Computed values

With AM05, we obtain for Pt5ZnSe [P4/mmm] a volume of 16 Å³ per atom.
Calculations on A-type yttrium oxide with PBEsol yield a lowest optical phonon at the zone centre (negative if imaginary) of 140.1 cm⁻¹, a mean electronic relative permittivity of 4.503, a long-wavelength refractive index (mean over directions) of 2.122 and a birefringence (extraordinary less ordinary index) of -0.042. In experiments on Y2O3 (C, Ia-3), the refractive index is 1.915 (at 589 nm). In experiments on Y2O3 (Ia-3), the electronic permittivity is 3.7 (square of refractive index).
With PBEsol, we obtain for Sb3GaN4 [P3m1] a volume of 15 Å³ per atom.
With HSE06, we obtain for CuAl7 [Pmmm] (remark: doubtful) a density of states within about 0.2 eV of the Fermi level of 0.289 states/eV per atom.
With HSE06, we obtain for CsOsF6 (cesium hexafluoroosmate(V)) [R-3] (+1.5% uniaxial strain along [1-100]) a lattice constant c of 8.253 Å, a density of 4.565 g/cm³ and a mean distance to the nearest neighbour of 2.044 Å. In experiments on unstrained CsOsF6 (R-3), c = 8.12 Å (powder XRD).
With PBEsol, we obtain for CsClF [I4/mmm] a bulk modulus of 20 GPa.
With TPSS, we obtain for NbRuSi [P4/nmm] (on the lattice of NbCoSi) a density of states within about 0.2 eV of the Fermi level of 0.690 states/eV per atom.
With r²SCAN, we obtain for Ti2CrMo3 [R-3m] a density of states within about 0.4 eV of the Fermi level of 0.629 states/eV per atom, a highest zone-centre vibration of the computed cell of 372.3 cm⁻¹ and an energy of mixing from TiCr2 and TiMo2 in the Fd-3m structure of 17.42 meV/atom.
With HSE06, we obtain for SnGeHfO6 [P312] a volume of 11 Å³ per atom.
Calculations on ordered Ta2W0.5Mo0.5Pt [Amm2] with AM05 (remark: doubtful: it includes the strain energy of another functional's geometry) yield an energy of formation of -0.3 eV per atom.
Calculations on SrAl2O4 (strontium aluminate) [P21/m] with r²SCAN yield a highest zone-centre vibration of the computed cell of 707.7 cm⁻¹.
With PBEsol, we obtain for In2ZrF6 [C2/m] (-1% uniaxial strain along [100]) a volume of 19 Å³ per atom.
Calculations on CaNi2B2 [C2/c] with r²SCAN yield a calculated band gap of 0.0 eV.
With r²SCAN, we obtain for Sc4As3Se [Cmmm] (on the lattice of Sc4As3S) a mean distance to the nearest neighbour of 2.688 Å and a mean distance from the Se site to its 6 nearest neighbours of 2.744 Å.
With PET-OMat-S (machine-learned potential), we obtain for Hf2W [C2/m] a shear modulus (Hill average) of 48.27 GPa, a Young's modulus (Hill average) of 128.2 GPa, a Poisson's ratio (Hill average) of 0.328, a longitudinal speed of sound in a polycrystal of 3.554 km/s, a transverse speed of sound in a polycrystal of 1.797 km/s and an elastic Debye temperature of 220.9 K.
With r²SCAN, we obtain for ordered MgMnSi0.5Ge0.5 [Imma] (remark: not the ground state) a density of 4.212 g/cm³, a mean distance to the nearest neighbour of 2.580 Å, a lattice constant a of 5.629 Å, a lattice constant b of 5.631 Å, a lattice constant c of 12.89 Å and a mean distance from Si to its 4 nearest neighbours of 2.483 Å.
With PBEsol, we obtain for NbO-type tungsten mononitride (-1% biaxial strain in the (001) plane) a density of states within about 0.2 eV of the Fermi level of 0.284 states/eV per atom, a Drude plasma energy (mean over directions) of 5.708 eV, a Drude plasma energy (in the basal plane) of 5.701 eV, a Drude plasma energy (along c) of 5.723 eV, a resistivity times mean free path, ρλ (mean over directions) of 10.73 10⁻¹⁶ Ω m² and a resistivity times mean free path, ρλ (in the basal plane) of 10.73 10⁻¹⁶ Ω m².
With PBEsol, we obtain for ordered Mg0.8Zn0.2S0.8Te0.2 [Imm2] (remark: doubtful) a hole mass (harmonic mean over directions) of 0.574 m_e.
With r2SCAN+SOC, we obtain for Ti2S [P-3m1] a density of states within about 0.2 eV of the Fermi level of 0.417 states/eV per atom.
With LDA, we obtain for Tl2HSBr [P4mm] (on the lattice of Tl2HSI) (remark: doubtful) a long-wavelength refractive index (mean over directions) of 2.549.
With HSE06, we obtain for HfTaNbC3 [P3m1] a density of states within about 0.2 eV of the Fermi level of 0.215 states/eV per atom.
With r²SCAN, we obtain for TaNbGe [I4mm] (on the lattice of TaNbSn) a resistivity times mean free path, ρλ (in the basal plane) of 18.28 10⁻¹⁶ Ω m² and a resistivity times mean free path, ρλ (along c) of 13.91 10⁻¹⁶ Ω m².
Calculations on AuPt [Pmmn] with r²SCAN (remark: doubtful: two programs disagree under PBEsol) yield a lattice constant c of 5.872 Å.
With optB88-vdW, we obtain for Ru3CN2 [Amm2] (on the lattice of Ta3CN2) a density of states within about 0.2 eV of the Fermi level of 0.736 states/eV per atom.